{"formula": "orthorhombic Cs2 Hg3 S4", "sg": "Ibam, #72", "xc": "HSE06+D3", "a-axis lattice constant [Å]": 6.224, "lattice constant b [Å]": 11.454, "unit-cell parameter c [Å]": 14.268, "measured": "a = 6.278, b = 11.601, c = 14.431 Å (293 K, diffraction, on the paper's own axes)"}
{"formula": "β-Ag2MoO4", "xc": "HSE06+D3", "remark": "D3 may have made this false", "a-axis lattice constant [Å]": 9.258, "measured": "a = 9.279 Å (cubic)"}
{"formula": "Nb2AlC MAX phase", "xc": "r2SCAN+D4", "a-axis lattice constant [Å]": 3.097, "unit-cell parameter c [Å]": 13.924, "measured": "a = 3.107, c = 13.888 Å (polycrystal, aluminium-poor samples)"}
{"formula": "scheelite-type NaIO4", "xc": "revPBE+D3", "a-axis lattice constant [Å]": 5.367, "unit-cell parameter c [Å]": 12.055, "measured": "a = 5.331, c = 11.954 Å (tetragonal)"}
{"formula": "monoclinic Te3 Tl2", "sg": "Cc, #9", "xc": "revTPSS", "a-axis lattice constant [Å]": 12.008, "lattice constant b [Å]": 6.625, "unit-cell parameter c [Å]": 10.314, "unit cell parameter beta [deg]": 123.26}
{"formula": "tetragonal As1 Fe2", "sg": "P4/nmm, #129", "xc": "r2SCAN", "a-axis lattice constant [Å]": 3.830, "unit-cell parameter c [Å]": 5.720, "measured": "a = 3.627, c = 5.973 Å (Cu2Sb type)"}
{"formula": "B2 LuPd", "xc": "vdW-DF2", "a-axis lattice constant [Å]": 3.525, "measured": "a = 3.422 Å (diffraction)"}
{"formula": "tetragonal TlSe", "xc": "OFR2", "a-axis lattice constant [Å]": 7.997, "unit-cell parameter c [Å]": 7.009, "measured": "a = 8.02, c = 7 Å (TlSe type, normal conditions)"}
{"formula": "beta-FeB", "sg": "Pnma, #62", "xc": "r2SCAN+D3", "a-axis lattice constant [Å]": 5.459, "lattice constant b [Å]": 2.917, "unit-cell parameter c [Å]": 4.033, "measured": "a = 5.501, b = 2.948, c = 4.06 Å (powder X-ray diffraction, on the paper's own axes)"}
{"formula": "CdI2-type TiCl2", "sg": "P-3m1", "xc": "optB88-vdW", "a-axis lattice constant [Å]": 3.420, "unit-cell parameter c [Å]": 6.076, "measured": "a = 3.561, c = 5.875 Å"}
{"formula": "orthorhombic perovskite BaZrS3", "xc": "PBEsol", "a-axis lattice constant [Å]": 7.072, "lattice constant b [Å]": 9.911, "unit-cell parameter c [Å]": 6.923, "measured": "a = 7.056, b = 9.962, c = 6.996 Å (distorted perovskite (GdFeO3 type), single crystal, 100 K, Pnma setting, single-crystal X-ray diffraction, on the paper's own axes)"}
{"formula": "CuSCN", "sg": "Pbca", "xc": "r2SCAN0", "a-axis lattice constant [Å]": 6.660, "lattice constant b [Å]": 10.975, "unit-cell parameter c [Å]": 7.246, "measured": "a = 6.662, b = 10.994, c = 7.224 Å (diffraction, on the paper's own axes)"}
{"formula": "tetragonal Fe1 Ga3", "sg": "P42/mnm, #136", "xc": "r2SCAN+D3", "a-axis lattice constant [Å]": 6.161, "unit-cell parameter c [Å]": 6.454, "measured": "a = 6.263, c = 6.555 Å (diffraction)"}
{"formula": "tetragonal Mn2 O4 Zn1", "sg": "I41/amd, #141", "xc": "BEEF-vdW", "a-axis lattice constant [Å]": 5.760, "unit-cell parameter c [Å]": 9.566, "measured": "a = 5.72, c = 9.245 Å (hetaerolite)"}
{"formula": "tetragonal Ba1 Cu1 F1 Se1", "sg": "P4/nmm, #129", "xc": "PBEsol", "a-axis lattice constant [Å]": 4.166, "unit-cell parameter c [Å]": 9.047, "measured": "a = 4.239, c = 9.122 Å"}
{"formula": "α-W", "xc": "B3LYP", "a-axis lattice constant [Å]": 3.196, "measured": "a = 3.165 Å (bcc, 298 K)"}
{"formula": "wurtzite InN", "xc": "vdW-DF-cx", "a-axis lattice constant [Å]": 3.544, "unit-cell parameter c [Å]": 5.730, "measured": "a = 3.545, c = 5.703 Å (wurtzite, 298 K)"}
{"formula": "ZrIr", "sg": "Pm-3m", "xc": "optB88-vdW", "a-axis lattice constant [Å]": 3.304, "measured": "a = 3.318 Å (B2)"}
{"formula": "BaGa2Ge2O8", "sg": "P21/c", "xc": "PBE", "a-axis lattice constant [Å]": 8.869, "lattice constant b [Å]": 10.076, "unit-cell parameter c [Å]": 9.519, "unit cell parameter beta [deg]": 90.37}
{"formula": "FeB-type TiSi", "xc": "HSE06+D3", "a-axis lattice constant [Å]": 6.329, "lattice constant b [Å]": 3.572, "unit-cell parameter c [Å]": 4.896, "measured": "a = 6.55, b = 3.64, c = 4.99 Å (published cell of synthetic TiSi, on the paper's own axes)"}
{"formula": "filled skutterudite LaFe4Sb12", "xc": "BEEF-vdW", "a-axis lattice constant [Å]": 9.252, "measured": "a = 9.139 Å"}
{"formula": "B2 TiFe", "xc": "RPBE", "a-axis lattice constant [Å]": 2.978, "measured": "a = 2.978 Å (CsCl type, about 50 at% Fe)"}
{"formula": "hexagonal Bi5 Cs1 Ti3", "sg": "P6/mmm, #191", "xc": "vdW-DF2", "a-axis lattice constant [Å]": 5.979, "unit-cell parameter c [Å]": 10.008}
{"formula": "LuNiC2", "sg": "Amm2", "xc": "r2SCAN+rVV10", "a-axis lattice constant [Å]": 3.440, "lattice constant b [Å]": 4.448, "unit-cell parameter c [Å]": 5.910, "measured": "a = 3.45, b = 4.479, c = 5.986 Å (295 K, powder X-ray diffraction, on the paper's own axes)"}
{"formula": "BaZnOS", "sg": "Cmcm", "xc": "BEEF-vdW", "a-axis lattice constant [Å]": 3.986, "lattice constant b [Å]": 13.138, "unit-cell parameter c [Å]": 6.196, "measured": "a = 3.962, b = 12.854, c = 6.117 Å (240 K, diffraction, on the paper's own axes)"}
{"formula": "rock-salt MnO", "sg": "Fm-3m", "xc": "r2SCAN+rVV10", "a-axis lattice constant [Å]": 4.399, "measured": "a = 4.435 Å (face-centred cubic)"}
{"formula": "double perovskite Ba2CoWO6", "xc": "LDA", "a-axis lattice constant [Å]": 7.928, "measured": "a = 8.106 Å (cubic double perovskite, rock-salt ordered, 300 K, neutron powder diffraction)"}
{"formula": "InNbO4", "sg": "P2/c", "xc": "rev-vdW-DF2", "a-axis lattice constant [Å]": 4.869, "lattice constant b [Å]": 5.831, "unit-cell parameter c [Å]": 5.175, "unit cell parameter beta [deg]": 91.01, "measured": "a = 4.843, b = 5.771, c = 5.149 Å (powder X-ray diffraction at ambient conditions, on the paper's own axes)"}
{"formula": "nichromite (NiCr2O4)", "xc": "RPBE", "a-axis lattice constant [Å]": 8.423, "measured": "a = 8.316 Å (spinel)"}
{"formula": "orthorhombic Ba1 Hg1 S2", "sg": "Pmc21, #26", "xc": "rVV10", "a-axis lattice constant [Å]": 4.257, "lattice constant b [Å]": 14.534, "unit-cell parameter c [Å]": 7.403, "measured": "a = 4.217, b = 14.409, c = 7.335 Å (296 K, diffraction, on the paper's own axes)"}
{"formula": "tetragonal Eu1 Ir2 Si2", "sg": "I4/mmm, #139", "xc": "HSEsol", "a-axis lattice constant [Å]": 4.066, "unit-cell parameter c [Å]": 10.168, "measured": "a = 4.084, c = 10.111 Å (300 K, synchrotron powder diffraction)"}
{"formula": "La4Cu6MnS10", "sg": "P-1", "xc": "r2SCAN", "a-axis lattice constant [Å]": 6.604, "lattice constant b [Å]": 7.301, "unit-cell parameter c [Å]": 8.822, "unit cell angle ∠(b, c) [deg]": 83.56, "unit cell parameter beta [deg]": 74.30, "γ [deg]": 89.86}